Electrons in the conduction band of Sc₂SiS (R3̄m, rhombohedral) was studied in HSE06 with spin–orbit coupling, where its S at carrier concentration 1e+18 cm⁻³ and T = 300 K equals -4 μV/K, its S at carrier concentration 1e+19 cm⁻³ and T = 300 K equals -4 μV/K, its S at carrier concentration 1e+20 cm⁻³ and T = 300 K equals -4 μV/K and its S at carrier concentration 1e+21 cm⁻³ and T = 300 K equals -6 μV/K. Within r2SCAN, BaBe2N2 (I4/mcm) is found to have a static εr of 14.3. Within r²SCAN+rVV10, RhOF (Pmmn) is found to have a phonon contribution to the Helmholtz free energy (T = 50 K) of 70 meV atom⁻¹, a phonon contribution to the Helmholtz free energy (T = 100 K) of 68 meV atom⁻¹, a phonon contribution to the Helmholtz free energy (T = 200 K) of 61 meV atom⁻¹, a phonon contribution to the Helmholtz free energy (T = 298 K) of 46 meV atom⁻¹, a phonon contribution to the Helmholtz free energy (T = 600 K) of -33 meV atom⁻¹ and a phonon contribution to the Helmholtz free energy (T = 1000 K) of -194 meV atom⁻¹. Sc₃BO₆ (Cmc2₁, orthorhombic) (for T = 600 K) was studied in r2SCAN, where its κL along a in a single 100 nm grain equals 2.9 W/(m K), its κL along b in a single 100 nm grain equals 2.3 W/(m K) and its lattice thermal conductivity along the c axis within a single 100 nm grain equals 3.9 W/(m K). LaSb₃O₉ (Cmcm, orthorhombic) was studied in r2SCAN, where its phonon contribution to the Helmholtz free energy (T = 50 K) equals 71 meV atom⁻¹, its phonon contribution to the Helmholtz free energy (T = 100 K) equals 70 meV atom⁻¹, its phonon contribution to the Helmholtz free energy (T = 200 K) equals 62 meV atom⁻¹, its phonon contribution to the Helmholtz free energy (T = 298 K) equals 46 meV atom⁻¹, its phonon contribution to the Helmholtz free energy (T = 600 K) equals -36 meV atom⁻¹ and its phonon contribution to the Helmholtz free energy (T = 1000 K) equals -200 meV atom⁻¹. Within r²SCAN+rVV10, InSiTe (R3̄m, rhombohedral) (for T = 600 K) is found to have a median heat-carrier speed in the least thermally conductive direction of 0.60 km/s and a κ-weighted median phonon lifetime for transport along the least conductive direction of 33 ps. Within r2SCAN, Nb₄Co₄Si₇ (I4/mmm, tetragonal) is found to have a phonon energy ħω below which 50% of the resistivity ρ(77 K) arises of 21 meV. Within HSE06 with spin–orbit coupling, electrons in the conduction band of sapphire (Al₂O₃) is found to have a peak τ-scaled power factor σS²/τ at 300 K of 2.6 ×10¹⁰ W/(m K² s), a peak τ-scaled power factor σS²/τ at 600 K of 7.2 ×10¹⁰ W/(m K² s) and a peak τ-scaled power factor σS²/τ at 900 K of 13 ×10¹⁰ W/(m K² s). Within r²SCAN with spin–orbit coupling, PdGeS (Pca2₁, orthorhombic) (remark: The undoped crystal's own electrons and holes change the coefficient by 10 μV/K or more up to 10¹⁸ per cm³ at 300 K, up to 10¹⁹ at 600 K and up to 10²⁰ at 900 K, and the second set's often at heavier doping and lower temperature too. Those values, of which some even have their sign reversed, hang on the gap, and on giving electrons and holes the same relaxation time. r2SCAN usually makes a gap too narrow. HSE06 gives these bands a gap of 0.46 eV) is found to have an intrinsic Seebeck coefficient at 300 K of -220 μV/K, an intrinsic Seebeck coefficient at 600 K of -128 μV/K and an intrinsic Seebeck coefficient at 900 K of -93 μV/K. CaTiN2 (Pmmn) was studied in HSE06 with spin–orbit coupling, where its intrinsic thermopower at 900 K with a scattering rate proportional to the density of states equals -480 μV/K. Experiment gives BaAlGeH (P3m1) a highest zone-centre phonon of 1250 cm⁻¹ (powder, infrared and inelastic neutron scattering). BaAlGeH (P3m1, trigonal) was studied in r2SCAN (remark: without LO-TO splitting), where its highest Γ-point phonon frequency equals 1322 cm-1. TlDyP₂Se₆ (P2₁, monoclinic) was studied in r2SCAN, where its Fröhlich-model mass m* of valence-band holes equals 1.0 m_0 and its electron effective mass in the Fröhlich model equals 1.4 m_0. Holes in CaO2 (Pna21) was studied in r²SCAN with spin–orbit coupling (remark: The holes are so heavy that they may hop rather than move in bands, which the calculation assumes), where its S at carrier concentration 1e+18 cm⁻³ and T = 900 K equals 900 μV/K, its S at carrier concentration 1e+19 cm⁻³ and T = 900 K equals 701 μV/K, its S at carrier concentration 1e+20 cm⁻³ and T = 900 K equals 503 μV/K and its S at carrier concentration 1e+21 cm⁻³ and T = 900 K equals 305 μV/K. P-type transport in ZnSnAsP (I2₁2₁2₁, orthorhombic) was studied in HSE06 with spin–orbit coupling, where its S at carrier concentration 1e+18 cm⁻³ and T = 900 K equals 640 μV/K, its S at carrier concentration 1e+19 cm⁻³ and T = 900 K equals 444 μV/K, its S at carrier concentration 1e+20 cm⁻³ and T = 900 K equals 256 μV/K and its S at carrier concentration 1e+21 cm⁻³ and T = 900 K equals 108 μV/K. CaCu₄P₂ (P4₂/mnm, tetragonal) was studied in r²SCAN with spin–orbit coupling (remark: The undoped crystal's own electrons and holes change the coefficient by 10 μV/K or more up to 10²¹ per cm³ at 300 K, up to 10²¹ at 600 K and up to 10²¹ at 900 K, and the second set's often at heavier doping and lower temperature too. Those values, of which some even have their sign reversed, hang on the overlap, and on giving electrons and holes the same relaxation time. r2SCAN can close a real gap), where its intrinsic a-axis conductivity normalised by the relaxation time τ at 300 K equals 130 ×10¹⁸ per Ω m s, its intrinsic a-axis conductivity normalised by the relaxation time τ at 600 K equals 130 ×10¹⁸ per Ω m s, its intrinsic a-axis conductivity normalised by the relaxation time τ at 900 K equals 140 ×10¹⁸ per Ω m s, its intrinsic c-axis conductivity normalised by the relaxation time τ at 300 K equals 320 ×10¹⁸ per Ω m s, its intrinsic c-axis conductivity normalised by the relaxation time τ at 600 K equals 320 ×10¹⁸ per Ω m s and its intrinsic c-axis conductivity normalised by the relaxation time τ at 900 K equals 320 ×10¹⁸ per Ω m s. GaSiS3 (P-31m) was studied in r²SCAN with spin–orbit coupling, where its intrinsic a-axis conductivity normalised by the relaxation time τ at 900 K equals 0.00066 ×10¹⁸ per Ω m s and its intrinsic c-axis conductivity normalised by the relaxation time τ at 900 K equals 0.00066 ×10¹⁸ per Ω m s.